Simulation summary

At the GGA-PBE level, triclinic RbNbO3 shows a mean atomic volume of 18.2 A^3/atom. In the lab, RbNbO3 (P-1) shows a volume of 17.27 Å³/atom (diffraction).
According to r²SCAN, Ca2Zn3SiP2 (space group P63/mmc, no. 194) has a mean atomic volume of 19.8 A^3/atom.
According to GGA-PBE, CrNi7C (space group F-43m, no. 216) has a mean atomic volume of 10.7 A^3/atom.
At the r2SCAN+U level, Cs3CeF6 (space group Fm-3m, no. 225) shows a mean atomic volume of 26.4 A^3/atom. In experiments on it, the volume is 24.48 Å³/atom (diffraction).
According to r2SCANh, Sr2LuSbO6 (space group Fm-3m, no. 225) has a mean atomic volume of 13.8 A^3/atom.
According to vdW-DF-cx, SbAsP2Se6 (space group P1, no. 1) (non-spin-polarized) has a mean atomic volume of 24.7 A^3/atom.
At the r²SCAN level, V3Os5Si (space group P3m1, no. 156) shows a mean atomic volume of 13.4 A^3/atom.
According to r²SCAN, Al2W3O12 (space group R32) has a mean atomic volume of 14.7 A^3/atom.
According to r²SCAN, Fe7NiN2 (space group Amm2, no. 38) has a mean atomic volume of 10.6 A^3/atom.
According to r²SCAN, ScHfTe2 (space group P63/mmc) has a mean atomic volume of 24.2 A^3/atom.
According to r2SCAN+U, AgPdCrF6 (space group P42nm) has a mean atomic volume of 13.8 A^3/atom.
At the r²SCAN level, RaBaPo2 (space group R-3m) shows a mean atomic volume of 48.7 A^3/atom.
According to r²SCAN, GdIr4Zn (space group P-6m2, no. 187) has a mean atomic volume of 17.0 A^3/atom.
According to r²SCAN, Mn5Co7B6 (space group Pmm2, no. 25) has a mean atomic volume of 9.2 A^3/atom.
At the r2SCAN+rVV10 level, Ba2EuO3 (space group P-3m1, no. 164) shows a mean atomic volume of 19.0 A^3/atom.
According to r2SCAN+rVV10, FeBrCl (space group P63mc, no. 186) has a mean atomic volume of 23.0 A^3/atom.
According to GGA-PBE, W4B2P3 (space group Pmm2, no. 25) has a mean atomic volume of 12.7 A^3/atom.
According to GGA-PBE, NdTa3S6 (space group R32, no. 155) has a mean atomic volume of 21.0 A^3/atom.
At the HSEsol level, CdGaAlS4 (space group P222, no. 16) shows a mean atomic volume of 22.0 A^3/atom.
According to r2SCAN+rVV10, BaZrTe3 (space group Pnma, no. 62) has a mean atomic volume of 34.5 A^3/atom.
At the r²SCAN level, HgF3 (space group Cmmm, no. 65) shows a mean atomic volume of 16.7 A^3/atom.
According to r2SCAN+rVV10, MgH2SO4F2 (space group P21/c, no. 14) has a mean atomic volume of 11.3 A^3/atom.
At the r2SCAN+U level, CrO(SO4) (space group C2/c) shows a mean atomic volume of 11.1 A^3/atom.
At the r2SCAN+U level, KCoPdF6 (space group P2/m, no. 10) shows a mean atomic volume of 14.7 A^3/atom.